Simulation summary

Gd1 O1 Se2 Te1 (P4/nmm); SevenNet-l3i5 (machine-learned potential); enthalpy of formation -1.51 eV per atom
C3 Nb1 Zr2 (I4/mmm); r2SCAN+rVV10; enthalpy of formation -0.95 eV per atom
MoCu5 (Cmmm); DFT-PBEsol; enthalpy of formation 0.24 eV per atom
As4 Ge1 Si1 Zn2 (I-4); MACE-MPA-0 (machine-learned potential); enthalpy of formation -0.19 eV per atom
Cu2 Pb1 S2 Se2 Zn1 (Fmm2); DFT-HSE06; enthalpy of formation -0.44 eV per atom
Hf2Rh (I4/mcm); DFT (LDA) (remark: doubtful: it includes the strain energy of another functional's geometry); enthalpy of formation -0.55 eV per atom [observed: Hf2Rh (Fd-3m): formation enthalpy -201 kJ/mol (give or take 0.016)]
Ba3 N2 O1 Zn1 (P4/mmm); DFT-HSE06; enthalpy of formation -1.06 eV per atom
Cd3 Hg2 S1 Se4 (R3m); vdW-DF3-opt1; enthalpy of formation -0.41 eV per atom
SnSi3O8 (Pmmm); DFT (LDA); enthalpy of formation -2.65 eV per atom
Au1 Cd1 Ga1 La1 (F-43m); DFT-HSE06; enthalpy of formation -0.59 eV per atom
Al1 As1 B1 Sb1 (Pmm2); PET-OMat-S (machine-learned potential); enthalpy of formation 0.16 eV per atom
Mg1 Pb4 S5 (Immm); PET-MAD-S 1.6 (machine-learned potential); enthalpy of formation -0.86 eV per atom
bixbyite In2O3 (Ia-3); DFT-r2SCAN; enthalpy of formation -1.85 eV per atom [observed: formation enthalpy -926 kJ/mol (C-M2O3 type, 298 K)]
Ba4Sr6PdPt (C2/m); DFT-HSE06; enthalpy of formation -0.31 eV per atom
K2 Na2 S1 Se1 (P4mm); DFT-HSE06; enthalpy of formation -0.96 eV per atom
pyrite-type MgSe2; WC; enthalpy of formation -0.89 eV per atom